r2SCAN predicts that Al substituting for Zn (site 3 of 3) in Mg3Zn5Te8 in Pmm2 (1 in 10) has a unit cell dimension a of 4.461 Å, a b of 17.81 Å, a c lattice constant of 6.203 Å, an average distance from the dopant site to its 4 nearest neighbors of 2.689 Å and a volumetric strain based on volume per atom of 1.091 %. PBE gives MnNiP in P-62m a unit cell dimension a of 5.858 Å and a c lattice constant of 3.457 Å. PBEsol gives Cs2SbCl6 in I41/amd a unit cell dimension a of 10.34 Å and a c lattice constant of 20.69 Å. As measured, it has a = 10.465, c = 21.009 Å (powder neutron diffraction). PBE predicts that SnO2 in P3121 has a unit cell dimension a of 5.482 Å, a c lattice constant of 6.383 Å, a density of 4.520 g/cm3, a ⟨dNN⟩ of 1.968 Å and a closest atom–atom distance of 1.968 Å. As measured, SnO2 (cassiterite, P42/mnm) has a density of 6.9 g/cm³ (average for mineral). PBE+D3(BJ) predicts that the Cu_{Ni} defect in CdI2-type NiO2 (doped at 1 in 9, biaxially strained by -0.5% in the (0001) plane) has a unit cell dimension a of 2.804 Å, a c lattice constant of 4.391 Å, an average distance from the dopant site to its 6 nearest neighbors of 1.929 Å and a volumetric strain based on volume per atom of -0.393 %. PBEsol predicts that wurtzite BN has a unit cell dimension a of 2.542 Å, a c lattice constant of 4.205 Å, a density of 3.501 g/cm3, a ⟨dNN⟩ of 1.560 Å and an average distance from N to its 4 nearest neighbors of 1.564 Å. Measurements on BN (P63mc) find a = 2.55, c = 4.213 Å (w-BN, 298 K, X-ray structural analysis) and a density of 3.48 g/cm³ (wurtzite, 300 K). PBE gives the Si_{Al} defect in AlN (1-in-24 replacement) a unit cell dimension a of 3.125 Å, a c lattice constant of 5.037 Å, an average distance from the dopant site to its 4 nearest neighbors of 1.795 Å and a volumetric strain based on volume per atom of 0.163 %. r2SCAN predicts that the Ti_{Zr} defect (6-fold site) in Ru2Zr4N in Fd-3m (1-in-16 replacement) has a unit cell dimension a of 12.31 Å, an average distance from the dopant site to its 6 nearest neighbors of 2.628 Å and a volumetric strain based on volume per atom of -1.280 %. PBEsol gives the Ga_{Si} defect (site 2 of 2) in SnSi3O8 in C2 (1-in-6 replacement) a unit cell dimension a of 7.324 Å, a b of 7.272 Å, a c lattice constant of 7.209 Å, an average distance from the dopant site to its 4 nearest neighbors of 1.815 Å and a volumetric strain based on volume per atom of 2.411 %. LDA gives VTa2N3 in P-6 (-2.25% biaxial strain in the (0001) plane) a unit cell dimension a of 4.943 Å and a c lattice constant of 2.833 Å. PBEsol gives Ge9Si7 in Pm a unit cell dimension a of 6.803 Å, a b of 3.937 Å and a c lattice constant of 12.90 Å. r2SCAN predicts that the Hf_{Ti} defect in A15 AuTi3 (with 4.17% hafnium) has a unit cell dimension a of 5.103 Å, an average distance from the dopant site to its 14 nearest neighbors of 2.993 Å and a volumetric strain based on volume per atom of 0.900 %.